Computed values

trigonal Ta2TiCo9 (space group P-3m1) was studied in SevenNet-l3i5 (machine-learned potential), where its GH equals 71.29 GPa, its E_VRH equals 192.2 GPa, its C11 equals 320.5 GPa, its C12 equals 161.6 GPa, its C13 equals 147.8 GPa and its C33 equals 337.6 GPa.
rhombohedral Cd2SSe (space group R-3m) was studied in SevenNet-0 (machine-learned potential), where its B0 equals 66 GPa.
Within r2SCAN, trigonal MoVS3Se (space group P3m1) is found to have an average DOS within approximately ±0.2 eV of the Fermi level of 0.179 states/eV per atom, an electron spin polarization in an energy window around EF of -60.51 % and a highest spin moment of any atom of 0.915 μ_B.
In5ScN6 (space group P31m) was studied in HSE06, where its calculated minimum direct energy gap equals 1.622 eV.
Within GFN1-xTB (tight binding), 2H-NbS2 (space group P63/mmc) (at 6 GPa) is found to have a minimum optical phonon frequency ω_min at the Γ point (imaginary modes negative) of -44.51 cm-1.
trigonal Ga3AlAs4 (space group P3m1) was studied in HSE06@PBE, where its calculated minimum direct energy gap equals 1.113 eV. Experiment gives Ga0.75Al0.25As (alloy, F-43m) a band gap of 1.81 eV (film, 300 K, direct, reflectivity).
Within PET-OMat-S+D3(BJ) (machine-learned potential), hexagonal WMoSe4 (space group P-6m2) is found to have a volume per atom of 19.9 Å3/atom.
Within PBE, simple cubic Bi is found to have a volume per atom of 35.2 Å3/atom. In experiments on Bi (R-3m), the volume is 35.38 Å³/atom (diffraction).
A-type Y2O3 (+1% (0001) biaxial strain) was studied in PET-OMat-S (machine-learned potential), where its E_strained − E_unstrained equals 2.262 meV/atom and its ⟨σ∥⟩ (tension positive) equals 2.606 GPa.
CaCl2-type CaBr2 (space group Pnnm) was studied in PBEsol0, where its calculated band gap Eg equals 6.59 eV.
Within PBEsol+D3, trigonal GaAl2N3 (space group P3m1) (ordering with P3m1 symmetry, 17% of pairs unlike) is found to have a calculated band gap Eg of 3.16 eV. In the lab, GaAl2N3 (alloy, P63mc) shows a band gap of 4.87 eV (film, optical transmittance and reflectance).
Within HSEsol, MgZnO2 (space group Pmmn) is found to have a calculated band gap Eg of 3.80 eV. In the lab, Mg0.5Zn0.5O (alloy) shows a band gap of 4.5 eV (film).
monoclinic Co2Pt2GeSi3 (space group Pm) was studied in LAK, where its average DOS within approximately ±0.2 eV of the Fermi level equals 0.179 states/eV per atom.
Within PBEsol, rhombohedral Zn8Se7Te (space group R3m) (uniaxial strain ε = -1.5% along [0001]) is found to have a hole effective mass (harmonic mean over directions) of 0.281 m_0, an E_strained − E_unstrained of 1.641 meV/atom and a tension-positive uniaxial stress of -1.448 GPa.
Within PBE, hexagonal CO2 (space group P6222) (remark: doubtful) is found to have a hole effective mass (harmonic mean over directions) of 1.821 m_0.
Within PBEsol, MnHg3 (space group P4/mmm) is found to have an average DOS within approximately ±0.4 eV of the Fermi level of 0.485 states/eV per atom and a highest spin moment of any atom of 3.844 μ_B.